| crystal | space group | case | functional | remark | result | measured |
|---|---|---|---|---|---|---|
| Sn3SSe5 | P3m1 | - | DFT (PBE) | doubtful: it includes the strain energy of another functional's geometry | E_f -0.34 eV per atom | - |
| AgNa | Fd-3m | keeping the NaIn lattice | DFT (PBE) | - | computed band gap E_g 0.00 eV | - |
| NiRe2Na2O7 | Cmcm | - | DFT (r2SCAN) | - | maximum local spin moment 1.590 Bohr magnetons | - |
| SnCN2 | R-3m | - | MACE-MPA-0 (machine-learned potential) | - | softest optical mode frequency at q = 0 (negative if unstable) -87.51 1/cm | - |
| Cd6S5Se | P3m1 | - | DFT (PBE) | - | directional harmonic mean hole mass ⟨1/m_h*⟩⁻¹ 0.357 m₀ | - |
| Mn3SnO8 | P63mc | - | PBE+U | - | maximum local spin moment 3.180 Bohr magnetons | - |
| Na3SbAs2Cl2 | Fmm2 | 3 GPa | DFT (LDA) | - | average volume per atom 20.8 A^3/atom | - |
| MoTiN2 | P-3m1 | (0001) plane strained biaxially by +0.5% | DFT (PBE) | doubtful | density of electronic states g(E) within roughly 0.2 eV on either side of the Fermi level 0.302 states/eV per atom | - |
| ScLuSi2O7 | C2 | (010) plane strained biaxially by +0.8% | DFT (r2SCAN) | - | computed band gap E_g 5.39 eV | - |
| rocksalt scandium mononitride | - | - | DFT (PBE) | - | Poisson's ratio (Voigt–Reuss–Hill average) 0.190; isotropic aggregate V_P 9.800 km/s; aggregate shear-wave velocity V_S 6.061 km/s; Debye temperature (elastic) 880.9 K | Debye temperature = 721 K |
| ordered InAs0.5Sb0.5 | R3m | - | PBE0 | - | computed minimum direct band gap 0.269 eV | InAs0.5Sb0.5 (alloy, zinc blende, F-43m): band gap = 0.11 eV (film, 5 K, magneto-infrared transmission) |
| Si3Ge2Sn | P3m1 | uniaxial strain ε = -0.5% along [0001] | GFN1-xTB (tight binding) | - | average volume per atom 24.1 A^3/atom | - |
| Sn2Pb3Si3 | Pm | -2.4% biaxial strain in the (001) plane, other dimensions held | DFT (PBE) | - | mean nearest-neighbor separation 2.562 angstrom; shortest Si nearest-neighbour distance 2.330 angstrom; longest Si–neighbour distance in the first coordination sphere 2.731 angstrom | - |
| SnGaScMgN4 | Pm | - | DFT (PBEsol) | without LO-TO splitting | highest-frequency Γ mode without LO–TO splitting 677 1/cm | - |
| MnLi2Cl4 | Fmmm | (001) plane strained biaxially by +3% | DFT (PBE) | - | magnetic moment per atom 0.00 μB/atom | - |
| ordered W0.25Mo0.75Se2 | Imm2 | (010) plane strained biaxially by +1.6% | PBE+D3(BJ) | - | longest W–neighbour distance in the first coordination sphere 2.544 angstrom; lattice strain perpendicular to the (010) planes -0.623 % | - |
| NbZr5C3N3 | P3m1 | - | DFT (PBE) | - | calculated density 7.036 g/cm3; mean nearest-neighbor separation 2.300 angstrom; lattice parameter a 3.267 angstrom; length of lattice vector c 16.01 angstrom; average Zr-site bond length (6 nearest neighbors) 2.320 angstrom | - |
| 3R-molybdenum disulphide | R3m | - | DFT (LDA) | without LO-TO splitting | highest-frequency Γ mode without LO–TO splitting 469 1/cm | MoS2 (P63/mmc): highest zone-centre phonon = 470 cm⁻¹ (300 K, infrared reflectivity) |
| ZrSSe | P3m1 | - | DFT (LDA) | - | average volume per atom 22.2 A^3/atom | - |
| tungsten triselenide | P4/ncc | - | DFT (r2SCAN) | - | directional harmonic mean hole mass ⟨1/m_h*⟩⁻¹ 0.916 m₀ | - |
| Ga4PAs2Sb | Amm2 | uniaxial strain ε = -1% along [010] | DFT (PBE) | - | lattice parameter a 4.108 angstrom; b-axis length 8.146 angstrom; length of lattice vector c 11.67 angstrom; calculated density 4.945 g/cm3; mean nearest-neighbor separation 2.458 angstrom; shortest Sb nearest-neighbour distance 2.589 angstrom | - |
| H2YGaO4 | Pm | (001) biaxial strain, ε_∥ = -3%, ε_⊥ = 0 | DFT (PBE) | - | m_e* 0.41 m₀ | - |
| PtCoFe2 | Pmmm | - | TPSS | - | magnetic moment per atom 1.84 μB/atom | - |
| HgZnS2 | R3m | - | Stillinger-Weber (force field) | - | softest optical mode frequency at q = 0 (negative if unstable) 74.72 1/cm | - |